DFT results

crystal; space group; case; measured; theory; remark; volume [Å³/atom]
YScIn2N4; P4/mmm; -; -; r2SCAN; -; 12.9
calcium bromide; R-3m; -; CaBr2 (Pnnm): volume = 32.74 Å³/atom (diffraction); rev-vdW-DF2; -; 32.3
CoP2O6; P-31m; -; CoP2O6 (C2/c): volume = 11.84 Å³/atom (diffraction); HSE06; not the ground state; 8.6
AgRhCuSi; F-43m; -; -; PET-MAD-S 1.6 (machine-learned potential); -; 13.5
Ag2SiS3; Cc; ε_[010] = -3%, uniaxial; -; AM05; -; 20.8
CaZr2TeO8; Cmmm; -; -; HSE06; -; 12.7
TiAlSi; P-62m; -; -; SG4; -; 14.8
titanium(III) chloride; R-3; pressure: 3 GPa; TiCl3 (R-3) at ambient pressure: volume = 24.04 Å³/atom (diffraction); rVV10; -; 20.8
Ti2C; R-3m; -; -; LAK; -; 13.5
NbCu4; I4/m; -; -; LDA; -; 12.2
MgZn2Se2Te; Cmc21; -; -; PBEsol; -; 25.5
TiNbSiGe; Pmm2; -; -; PBEsol; -; 15.5